crystal  space group  case  method  remark  result  measured
monoclinic Ca$_{2}$Ba$_{2}$SiGeO$_{8}$  Pm  -  HSE06  -  lowest ω$_{opt}$(Γ) (< 0 if imaginary) 16.24 cm-1  -
tetragonal Cu$_{2}$BeSiSe$_{4}$  I-42m  -  r²SCAN  without LO-TO splitting  highest-frequency Γ mode without LO–TO splitting 506 cm-1  -
Ca2Pt3Rh  R-3m  -  r²SCAN  -  ρ(300 K) 15.3 uOhm cm  -
tetragonal InScLa  P4/nmm  -  PET-OMAD-S (machine-learned potential)  without LO-TO splitting  highest-frequency Γ mode without LO–TO splitting 198 cm-1  -
KHF2  R-3m  -  r2SCAN+D4+SOC  -  volume per atom 16.9 Å3/atom  KHF2 (I4/mcm): volume 13.68 Å³/atom (diffraction)
trigonal Hg$_{2}$CdSeTe$_{2}$  P3m1  -  PBEsol  -  C$_{44}$ 11.88 GPa; VRH Poisson's ratio 0.358; longitudinal wave speed c$_{L}$ in a polycrystal 2.936 km s⁻¹; polycrystalline shear wave velocity 1.379 km s⁻¹; Debye temperature from elastic constants 144.9 K  -
trigonal Mo$_{2}$W$_{2}$S$_{7}$Se  P3m1  (0001) plane strained biaxially by +1.5%  GFN1-xTB (tight binding)  doubtful: it relaxed to a cell whose proportions differ from the given one's by over 8%  strain energy 5.021 meV atom⁻¹; ⟨σ$_{∥}$⟩ (tension positive) 2.973 GPa  -
cubic GaIn$_{3}$P$_{4}$  P-43m  -  PBEsol+D3(BJ)  doubtful: it includes the strain energy of another functional's geometry  mixing enthalpy with respect to F-43m InP and F-43m GaP 11.69 meV atom⁻¹  -
Li2Pb2S3  C2/m  -  PBEsol  -  bulk modulus B 29 GPa  -
tetragonal Cr$_{4}$Ti$_{4}$C$_{3}$N  I4mm  -  LDA  -  D(E) averaged from about 0.4 eV below to about 0.4 eV above E$_{F}$ 0.427 states/eV per atom  -
orthorhombic NbHfC$_{2}$  Pmmn  -  r²SCAN  -  volume per atom 11.8 Å3/atom  -
rhombohedral PbCaLi$_{2}$Br$_{6}$  R3  -  AM05  doubtful: it includes the strain energy of another functional's geometry  enthalpy of formation -1.52 eV per atom  -